Simulation summary

PBEsol predicts that ZrZnPbAl (space group Pmmm, orthorhombic) has a θD from the mean sound velocity of 256.3 K. PBEsol predicts that Rh₂Ni₃ (space group Immm, orthorhombic) (+1.5% biaxial strain in the (001) plane, other dimensions held) (remark: doubtful: the average over energy may be far from the value at the Fermi level itself, and can even change the other way) has a DOS near EF (about ±0.2 eV) of 1.926 states/eV per atom. HLE17 predicts that Cu2GeS3 (space group Imm2) (+1.5% biaxial strain in the (100) plane) has a calculated E_gap of 0.18 eV. Experimentally, unstrained Cu2GeS3 (Cc) has a band gap of 1.59 eV (exciton photoluminescence). HSE06 gives Ni₄Cd₃Al (space group I4/mmm, tetragonal) (on the lattice of Pd4Cd3Al) a calculated E_gap of 0.00 eV. LDA gives Au₃CuInBi (space group P3m1, trigonal) (on the lattice of Ni3CuInBi) a calculated E_gap of 0.00 eV. MACE-MPA-0 (machine-learned potential) gives TaNbCo₃Al₃ (space group P4mm, tetragonal) (+2% biaxial strain in the (001) plane, other dimensions held) a strain energy Es of 12.12 meV/atom and an average of the two in-plane principal stresses (tension taken as positive) of 6.602 GPa. MS2 predicts that SnSb₃ (space group R-3m, rhombohedral) has an E_f of -0.02 eV per atom. BEEF-vdW predicts that Ge₆Se₅Te (space group C2/m, monoclinic) (-0.5% uniaxial strain along [010]) has a strain energy Es of 0.151 meV/atom and a uniaxial stress σ (positive in tension) of -0.355 GPa. r²SCAN predicts that Mn6BSi2 (space group P-62m) (no spin) (remark: doubtful: two programs disagree under PBEsol) has a reflectivity R(λ = 589 nm) of 57.22 % and an extinction coefficient κ (λ = 589 nm) of 3.397. PBEsol predicts that Ca₂Pt₂Al (space group Immm, orthorhombic) (+0.75% uniaxial strain along [001]) has a DOS near EF (about ±0.2 eV) of 0.431 states/eV per atom, a strain energy Es of 0.257 meV/atom and a uniaxial stress σ (positive in tension) of 0.634 GPa. MACE-MPA-0 (machine-learned potential) gives CoCu₃Al₂ (space group P4mm, tetragonal) an E_f of -0.22 eV per atom. r²SCAN gives Zr2TaNi4Si4 (space group Imm2) a V/N of 13.8 Å³ per atom. PBEsol+SOC predicts that W₂MoVTe₈ (space group P3m1, trigonal) has a magnetization M of 0.07 μB per atom. PET-OMat-S (machine-learned potential) gives Ag₂CuSnTe₄ (space group Ama2, orthorhombic) a bulk modulus B of 41 GPa. r²SCAN gives Zn₄P₆N₁₂S (space group I-43m, cubic) (-3% uniaxial strain along [111]) an a of 8.129 Å, a mass density of 4.007 g/cc, a ⟨dNN⟩ of 1.717 Å, a shortest P–neighbor distance in the first coordination shell of 1.616 Å, a first-shell P bond distance (max.) of 1.629 Å and an average lateral strain of 0.760 %. When unstrained Zn4P6N12S (cubic, I-43m) is measured, a = 8.227 Å and the density is 3.86 g/cm³ (X-ray density from lattice parameter). HSE06 predicts that Na₂Li₂MgZnTe₄ (space group Cm, monoclinic) has a calculated smallest valence-to-conduction band gap at the same k-point of 2.036 eV and a directionally averaged hole effective mass (harmonic mean) of 0.538 m₀. r²SCAN gives YNbIr₂Sb₂ (space group Pmn2₁, orthorhombic) a V/N of 21.5 Å³ per atom. PBEsol predicts that cristobalite-like GeSe₂ (space group I-42d, tetragonal) has a minimum optical phonon frequency ω_min at the Γ point (imaginary modes negative) of 47.11 cm⁻¹. PBEsol gives KYbSe2 (space group P63/mmc) a θD from the mean sound velocity of 235.3 K. r²SCAN predicts that Au₃NbS₃Se (space group R3m, rhombohedral) has a directionally averaged hole effective mass (harmonic mean) of 0.585 m₀, a VRH shear modulus G of 19.24 GPa, a Young's modulus (Voigt–Reuss–Hill average) of 49.30 GPa, a C11 of 62.15 GPa and a C12 of 22.90 GPa. MVS gives ScRu₂GeSi (space group I4mm, tetragonal) a DOS near EF (about ±0.2 eV) of 0.546 states/eV per atom. LDA predicts that C₄H₁₂Br₄CuN₂ (space group C2/c, monoclinic) has a magnetization M of 0.04 μB per atom. HSE06 gives Sc4GaC2Pb (space group P-6m2) a DOS near EF (about ±0.2 eV) of 0.150 states/eV per atom, a VRH shear modulus G of 67.68 GPa, a Young's modulus (Voigt–Reuss–Hill average) of 164.4 GPa, a C11 of 202.1 GPa, a C12 of 66.04 GPa and a C13 of 29.54 GPa. SCAN predicts that ordered Ta₀.₅Nb₀.₅C (space group C2/m, monoclinic) (C2/m order) (remark: doubtful: it includes the strain energy of another functional's geometry) has an energy relative to the Cm ordering of 1.123 meV/atom. HISS gives CoPtNi₂Si₄ (space group I4mm, tetragonal) (-1.2% biaxial strain in the (001) plane) a V/N of 11.6 Å³ per atom. PBEsol gives PuSn3 (space group Pm-3m) (remark: not the ground state) an a of 4.591 Å, a mass density of 10.30 g/cc and a ⟨dNN⟩ of 3.247 Å. Experiment gives it a = 4.63 Å and a density of 9.96 g/cm³ (AuCu3 type, X-ray density). PBEsol predicts that Cr₂Ti₃Hf₂N₇ (space group R3m, rhombohedral) has a DOS near EF (about ±0.4 eV) of 0.360 states/eV per atom, a spin polarisation near the Fermi level of -9.31 % and a maximum local spin moment of 2.000 Bohr magnetons. HSE06 gives Ca₃Al₃Sn₂NbO₁₄ (space group P321, trigonal) an a of 8.209 Å, a unit-cell edge length c of 5.046 Å, a mass density of 4.260 g/cc and a ⟨dNN⟩ of 1.899 Å. r²SCAN predicts that Ba₃Sc₂Bi₄ (space group C2/m, monoclinic) (-0.75% biaxial strain in the (100) plane) has an a of 15.85 Å, a b of 4.916 Å, a unit-cell edge length c of 10.72 Å, a mass density of 6.272 g/cc, a ⟨dNN⟩ of 3.073 Å and a shortest Sc–neighbor distance in the first coordination shell of 2.795 Å. HSE06 gives CdHgZnS₃ (space group P3m1, trigonal) a calculated smallest valence-to-conduction band gap at the same k-point of 1.281 eV. r²SCAN gives ordered Ga₀.₂₅In₀.₇₅N (space group C2/m, monoclinic) a calculated smallest valence-to-conduction band gap at the same k-point of 0.754 eV. HSE06 predicts that SnTiSe₂Te₂ (space group P3m1, trigonal) (at 1.5 GPa) has a DOS near EF (about ±0.2 eV) of 0.159 states/eV per atom.